## HfNb3O6 (space group R-3), As substituting for O (3-fold site), 1 in 24
DD-r²SCANH results
remark: doubtful
calculated largest energy gap near the Fermi level: 1.260 eV

## CdAl2SnO6 (space group P-3m1), In substituting for Cd, 1 in 4
r2SCAN results
calculated largest energy gap near the Fermi level: 0.241 eV
calculated E_LUMO − E_HOMO: 0.000 eV

## NbLaNaKO₅ (space group P4/nmm), point defect Mo_Nb, 1 in 4
HSE06 results
calculated largest energy gap near the Fermi level: 2.465 eV
calculated E_LUMO − E_HOMO: 2.406 eV
total magnetization of the cell: 1 μB

## Pb8SSe7 (space group Pmmm), neutral Pb vacancy (site 4 of 4), 32-atom cell
HSE06 results
remark: doubtful: differences from other cells or methods may come from unequal k-meshes, smearings or other settings
calculated largest energy gap near the Fermi level: 0.681 eV
total magnetization of the cell: 2 μB
highest spin moment of any atom: 0.084 μB

## TiPtSe4, sheet
r2SCAN results
calculated largest energy gap near the Fermi level: 0.780 eV
calculated E_LUMO − E_HOMO: 0.780 eV

## rutile germanium(IV) oxide (space group P4₂/mnm), point defect Cu_Ge, 1 in 8
HSE06 results
remark: doubtful: the run may have ended in a false, metastable or unconverged electronic or spin state
calculated largest energy gap near the Fermi level: 2.634 eV
calculated E_LUMO − E_HOMO: 0.000 eV
total magnetization of the cell: 0.000 μB
highest spin moment of any atom: 0.003 μB
measured: undoped GeO2 (rutile, P42/mnm): band gap 4.6 eV (single crystal, spectroscopic ellipsometry)

## Cs₄Cl₃Br (space group I4/mmm), neutral point defect Cl_Br, 32-atom cell
DD-RSH-CAM results
calculated largest energy gap near the Fermi level: 7.971 eV
calculated E_LUMO − E_HOMO: 7.971 eV

## Ti2Ru3Sb2 (space group R3m), Bi substituting for Sb (11-fold site), 1 in 14
B3LYP results
calculated largest energy gap near the Fermi level: 1.489 eV
calculated E_LUMO − E_HOMO: 1.489 eV

## UCaLiF₈ (space group I4̄)
SOGGA11-X results
remark: doubtful
calculated largest energy gap near the Fermi level: 6.702 eV

## Ca₃NSb (space group P6₃/mmc)
HSE06 results
calculated largest energy gap near the Fermi level: 1.224 eV
calculated E_LUMO − E_HOMO: 1.224 eV

## ZrS₂Br₂, neutral point defect S_Br in a sheet, 30-atom cell
HSE06 results
calculated largest energy gap near the Fermi level: 1.252 eV
calculated E_LUMO − E_HOMO: 1.182 eV
total magnetization of the cell: 1 μB
highest spin moment of any atom: 0.183 μB

## langasite-type Sr₃Fe₃Si₂NbO₁₄, point defect Sb_Si, 1 in 6
PBEsol results
remark: not the ground state
calculated largest energy gap near the Fermi level: 0.611 eV
calculated E_LUMO − E_HOMO: 0.000 eV

## K2NaFeF6 (space group Fm-3m)
DSH results
calculated largest energy gap near the Fermi level: 11.31 eV
calculated E_LUMO − E_HOMO: 11.31 eV
highest spin moment of any atom: 4.544 μB

## ReRb₂Br₆ (space group Fm3̄m)
PBE0 results
remark: not the ground state
calculated largest energy gap near the Fermi level: 3.430 eV
calculated E_LUMO − E_HOMO: 3.430 eV
highest spin moment of any atom: 2.285 μB

## chalcopyrite copper aluminum selenide, point defect Ag_Al, 1 in 8
HSE06 results
remark: doubtful: the run may have ended in a false, metastable or unconverged electronic or spin state
calculated largest energy gap near the Fermi level: 1.909 eV
calculated E_LUMO − E_HOMO: 0.000 eV
total magnetization of the cell: 0.000 μB
highest spin moment of any atom: 0.000 μB
measured: undoped CuAlSe2 (I-42d): band gap 2.6 eV

## Pb₃SSe₂ (space group C2/c), point defect Te_S, 1 in 6
revTPSS results
calculated largest energy gap near the Fermi level: 0.417 eV
calculated E_LUMO − E_HOMO: 0.417 eV

## At₂Br, 2D form
HSE12s results
remark: doubtful: it relaxed to a cell whose proportions differ from the given one's by over 8%
calculated largest energy gap near the Fermi level: 2.281 eV
calculated E_LUMO − E_HOMO: 2.281 eV

## In4Ga3AlP8 (space group Cm)
PBEsol results
calculated largest energy gap near the Fermi level: 0.857 eV
calculated E_LUMO − E_HOMO: 0.857 eV

## Zn₄Cd₂MgO₇ (space group Cm), neutral point defect V_O (site 4 of 7), 42-atom cell
PBEsol results
calculated largest energy gap near the Fermi level: 0.699 eV
calculated E_LUMO − E_HOMO: 0.699 eV

## Cu₂MgSiS₄ (space group Pmn2₁), point defect Ge_Si, 1 in 4
HSE06 results
calculated largest energy gap near the Fermi level: 2.699 eV
calculated E_LUMO − E_HOMO: 2.699 eV
measured: undoped Cu2MgSiS4 (orthorhombic, Pmn21): band gap 3.2 eV

## plumbic oxide (space group Pnnm)
HSE06 results
calculated largest energy gap near the Fermi level: 0.406 eV
calculated E_LUMO − E_HOMO: 0.406 eV
measured: PbO2 (β, P42/mnm): optical gap 1.7 eV

## Sn₂Sb₂STe₄ (space group P3̄m1), point defect Pb_Sb, 1 in 8
HSE06 results
calculated largest energy gap near the Fermi level: 0.272 eV
calculated E_LUMO − E_HOMO: 0.000 eV

## Al₅Ga₃P₈ (space group R3m)
rSCAN results
calculated largest energy gap near the Fermi level: 1.845 eV
calculated E_LUMO − E_HOMO: 1.845 eV

## cadmium metastannate (space group P2₁/m), point defect Bi_Sn, 1 in 6
r²SCAN0 results
remark: doubtful
calculated largest energy gap near the Fermi level: 1.213 eV
measured: undoped CdSnO3 (perovskite): band gap 3.0 eV

## AlIn₂As₂Sb (space group Cm)
HSE06 results
calculated largest energy gap near the Fermi level: 0.665 eV
calculated E_LUMO − E_HOMO: 0.665 eV

## Cs2UO4 (space group Cmmm)
PBE0 results
calculated largest energy gap near the Fermi level: 4.683 eV
calculated E_LUMO − E_HOMO: 4.683 eV

## Cu₃Fr₃As₂ (space group R3̄m)
DD-r²SCANH results
calculated largest energy gap near the Fermi level: 2.249 eV
calculated E_LUMO − E_HOMO: 2.249 eV

## Pt₃Se₄Te₂, neutral point defect V_Pt (next to 3 Se and 3 Te) in a sheet, 27-atom cell
HSE06 results
calculated largest energy gap near the Fermi level: 0.552 eV
calculated E_LUMO − E_HOMO: 0.552 eV

## AsOF (space group Pna2₁), point defect Si_As, 1 in 8
GW (G0W0 from r²SCAN) results
calculated largest energy gap near the Fermi level: 4.584 eV
calculated E_LUMO − E_HOMO: 4.584 eV

## chalcopyrite copper indium selenide, point defect Mg_In, 1 in 8
r2SCAN results
calculated largest energy gap near the Fermi level: 0.232 eV
calculated E_LUMO − E_HOMO: 0.000 eV
measured: undoped CuInSe2 (chalcopyrite, I-42d): band gap 1.04 eV (single crystal, 300 K, spectroscopic ellipsometry)

## cubic inverse perovskite Ca₃SiO, neutral point defect V_Si, 40-atom cell
HSE06 results
remark: doubtful: the moment doesn't fit the electron count, so bands are partly filled on this k-mesh
calculated largest energy gap near the Fermi level: 0.330 eV
calculated E_LUMO − E_HOMO: 0.000 eV
total magnetization of the cell: 1.5 μB
highest spin moment of any atom: 0.024 μB
measured: undoped Ca3SiO (Pnma): band gap 0.87 eV (powder, diffuse reflectance)

## GeS2 (space group P42/nmc), Cu substituting for Ge, 1 in 8
HSE06+D3(BJ) results
calculated largest energy gap near the Fermi level: 1.559 eV
calculated E_LUMO − E_HOMO: 0.000 eV
total magnetization of the cell: 0.999 μB
highest spin moment of any atom: 0.115 μB
measured: undoped GeS2 (amorphous): optical gap 3.07 eV (298 K, Tauc gap)